Q: What does HSE06@PBE give for HgZn3Se4 (Cm) (on the lattice of HgZn3S4) (remark: doubtful: the cells may differ in a second way, such as a distortion that only some of them made, so their differences needn't come from the stated change)?
A: The theoretical Eg^dir is 2.021 eV.

Q: What does LDA+U give for Ge3TiO8 (C2/m)?
A: The conduction-band effective mass is 1.17 m0.

Q: What does r2SCAN meta-GGA give for copper(I) sulfide (Cu₂S) (Pn3̄m)?
A: The conduction-band effective mass is 0.23 m0.

Q: What does PET-OMat-S (machine-learned potential) give for an atomically thin sheet of tantalum diselenide (TaSe₂) (in the unit cell of TaS₂)?
A: The lowest zone-centre optic mode frequency (negative when imaginary) is 139.9 cm-1.

Q: What does SCAN give for alpha-quartz-type ferric phosphate (ε_biax = -1.5% in the (112̄0) plane) (remark: not the ground state)?
A: The magnetic moment is 0.83 Bohr magnetons per atom.

Q: What does rigid-ion Morse (force field) give for orthorhombic SZO (Pnma)?
A: The cell volume per atom is 14.0 Å^3/atom.
When SrZrO3 (Pnma) is measured, the volume is 13.79 Å³/atom (diffraction).

Task: estimate the rev-vdW-DF2 result for WMoSeTe₂S (P3m1) (ε_biax = +1% in the (0001) plane).
Answer: theoretical band gap 0.39 eV

Task: estimate the DFT (PBE) result for CuAl₃ (P4/mmm).
Answer: cell volume per atom 15.1 Å^3/atom